Computed values

Calculations on C$_4$NbTa$_3$ (#187) (species: O2) with r²SCAN yield an energy given off on taking up O2 of 7.55 eV per molecule and a mass that the first step takes up as O2 of 11.7 %.
Calculations on Al$_7$InN$_8$ (#8) with r²SCAN+rVV10 yield a formation energy of -1.44 eV per atom.
With r²SCAN, we obtain for Ru2UZn (P4/mmm) a bulk modulus of 205 GPa.
Calculations on S$_2$Sc$_4$Sn (#141) with r²SCAN+rVV10 yield a volume of 21.1 Å³ per atom.
With r²SCAN, against HSE06's band edges, we obtain for a Ni substitutional on Cu in copper vanadium selenide (#215) a defect's deepest level, from the nearer band edge of 0.72 eV, a defect's acceptor level, above the valence-band top of 1.01 eV, a defect's classical barrier to capture of 3.34 eV and a peak energy of the acceptor's emission of 0.94 eV.
With HSEsol, we obtain for rock-salt calcium telluride (#225) a theoretical least direct gap of 3.43 eV, a theoretical band gap with spin-orbit coupling of 1.87 eV, a density of 4.41 g/cm³ and an energy above competing phases of -952 meV/atom. In the lab, it shows an optical gap of 4.1 eV and a density of 4.33 g/cm³ (B1).
With r²SCAN, we obtain for C$_5$TaTi$_4$ (#87) a bulk modulus of 279 GPa.
With r²SCAN, against HSE06's band edges, we obtain for a Na substitutional on Sr in O$_3$Sr (#41) a defect's acceptor level, above the valence-band top of 1.64 eV and a defect's deepest level, from the nearer band edge of 1.64 eV.